When ordered Ga0.5Al0.5N (#123) (P = 3 GPa) is calculated with PET-OMat-S (machine-learned potential) (remark: without LO-TO splitting), the top zone-centre optical mode is 640 cm-1.

When Cr4Ru (I4/m) (+2% biaxial strain in the (001) plane) is calculated with DFT-HSE06, the wavenumber of the lowest-lying optical phonon at the Brillouin zone centre (negative if imaginary) is 164.2 cm-1.

When Cu2 In1 Pt2 Sn1 (#107) is calculated with DFT-HSE06 (remark: without LO-TO splitting), the top zone-centre optical mode is 200 cm-1.

When SrYInSnO6 (R3) is calculated with MACE-MPA-0 (machine-learned potential) (remark: without LO-TO splitting), the top zone-centre optical mode is 587 cm-1.

When ordered Hf0.5Ti1.5CAs (#156) is calculated with r2SCAN+rVV10 (remark: doubtful: it includes the strain energy of another functional's geometry), the E_f is -1.06 eV/atom.

We ran DFT-r2SCAN on Ga1 O6 Sc1 W1 (#163) and found that its highest phonon frequency at q = 0 for the cell used in the calculation is 820.3 cm-1.

When ordered Cd0.2Zn0.8S (#160) is calculated with HISS, the calculated minimum direct band gap is 3.272 eV and the hole effective mass (harmonic mean over directions) is 0.573 m0. Measurements on Cd0.2Zn0.8S (alloy, F-43m) find a band gap of 3.25 eV (film, 190 nm, optical absorption).

When Ga2Al2AsSb3 (P3m1) is calculated with DFT-r2SCAN, the density of states within about 0.2 eV of the Fermi energy is 0.024 states/eV per atom.

When YZnSn2 (P4/nmm) (-1% biaxial strain in the (001) plane) is calculated with r2SCAN+SOC, the mean atomic volume is 23.0 A^3/atom.

When CuCd2GaS4 (I-4) is calculated with PET-MAD-S 1.6 (machine-learned potential), the mean atomic volume is 21.7 A^3/atom.

When Au1 Na1 O1 Rb2 (#123) is calculated with PBEsol+D3, the mean atomic volume is 26.9 A^3/atom.

We ran SevenNet-l3i5 (machine-learned potential) on Ag2 Ca4 Co1 Cu1 N2 (#139) and found that its wavenumber of the lowest-lying optical phonon at the Brillouin zone centre (negative if imaginary) is 38.45 cm-1.

When Mg2SrS3 (P-3m1) is calculated with DFT-PBEsol, the mean atomic volume is 20.2 A^3/atom.

When ordered Sn0.5Si0.5HfO4 (#65) is calculated with DFT-PBEsol, the mean atomic volume is 11.1 A^3/atom.

When As1 Bi1 Ca1 O6 Sr1 (#146) is calculated with DFT-PBEsol, the bulk modulus B_0 is 133 GPa.

When Mg4BiSbN6 (Cm) is calculated with PET-MAD-S 1.6 (machine-learned potential), the E_f is -0.38 eV/atom.